Computed values

We ran r2SCAN-L on W2RuPt3Ni2 [Fmmm] and found that its DOS within ~0.4 eV of EF is 1.063 states/eV per atom.
We ran r²SCAN on InScNa₂Cl₆ [R3, rhombohedral] and found that its formation energy from the elements is -2.00 eV/atom.
We ran rVV10 on Nb₂ReS₂Se₄ [P3m1, trigonal] and found that its minimum optical phonon frequency ω_min at the Γ point (imaginary modes negative) is 23.20 cm-1.
When zinc-blende BeS [F-43m] is calculated with optB86b-vdW, the calculated energy gap is 3.14 eV. When it is measured, the band gap is 5.5 eV.
When AgCuIn2Se4 [I-4] (+1.5% shear strain between [001] and [100]) is calculated with r²SCAN (remark: without LO-TO splitting), the top zone-centre optical mode is 211 cm-1.
We ran PBEsol+DMFT on Co₂MnGe [Fm3̄m, cubic] ((001) in-plane biaxial strain of -3%) and found that its largest lasting magnetic moment of any d shell in the paramagnetic regime is 3.303 μ_B and its maximum equal-time d-shell moment is 3.503 μ_B.
We ran DD-RSH-CAM on Sn₂CN₄ [Aea2, orthorhombic] and found that its calculated smallest direct gap is 3.979 eV.
We ran HSE06 on Al₂CuMo₃ [Amm2, orthorhombic] and found that its calculated energy gap is 0.00 eV.
When GaYTe₃ [Cmc2₁, orthorhombic] is calculated with optB88-vdW, the calculated smallest direct gap is 0.322 eV.
When NaRbSe [P4/nmm, tetragonal] is calculated with GGA-PBEsol (remark: without LO-TO splitting), the top zone-centre optical mode is 197 cm-1.
We ran HISS on YLa₂Mg [I4̄m2, tetragonal] and found that its calculated energy gap is 0.00 eV.
We ran r²SCAN on TiSi4C5 [I-4] (+1.2% biaxial strain in the (001) plane) (remark: without LO-TO splitting) and found that its top zone-centre optical mode is 808 cm-1.
We ran r²SCAN on Sn₃Si₂C [Cm, monoclinic] and found that its density ρ is 5.187 g cm⁻³, its average nearest-neighbor distance is 2.193 Å and its mean nearest-neighbour (NN) distance of tin for a coordination number of 2 is 2.505 Å.
We ran HSE06 on Cd2OS [P3m1] (at 2 GPa) and found that its calculated energy gap is 0.57 eV.
When CuSr₂ [I4/mmm, tetragonal] is calculated with r²SCAN, the phonon-limited basal-plane resistivity at 300 K is 25.52 uOhm cm, the c-axis ρe-ph at 300 K is 21.57 uOhm cm, the λe-ph is 0.367 and the electronic mean free path ℓ at 300 K is 7.829 nm.
When Zn₅HgS₃Se₃ [P3m1, trigonal] is calculated with PET-OMat-S+D3(BJ) (machine-learned potential), the mean atomic volume is 22.1 Å³ per atom.
When Ga₅PtZr₃ [P6̄2m, hexagonal] is calculated with r²SCAN, the DOS within ~0.2 eV of EF is 0.534 states/eV per atom.
When VLi₃O₄ [C2/m, monoclinic] is calculated with r²SCAN, the mean atomic volume is 8.2 Å³ per atom. Experiment gives VLi3O4 (Pmn21) a volume of 10.65 Å³/atom (diffraction).
When ZnHg₃SeTe₃ [Cm, monoclinic] is calculated with r²SCAN, the mean nearest-neighbour (NN) distance of mercury for a coordination number of 4 is 2.798 Å.
When Mg₂CaSr₃ [P4/mmm, tetragonal] is calculated with r²SCAN, the formation energy from the elements is -0.03 eV/atom.
We ran HSE06 on Al₃In₅Sb₈ [R3m, rhombohedral] and found that its calculated smallest direct gap is 0.756 eV.
When In₂SrS₄ [I422, tetragonal] is calculated with EV93, the me* is 0.35 m0.
When V₂GeN [P6₃/mmc, hexagonal] is calculated with rev-vdW-DF2, the formation energy from the elements is -0.84 eV/atom.
When Sn₂Hf [Cmcm, orthorhombic] is calculated with HSE06, the DOS within ~0.2 eV of EF is 0.296 states/eV per atom.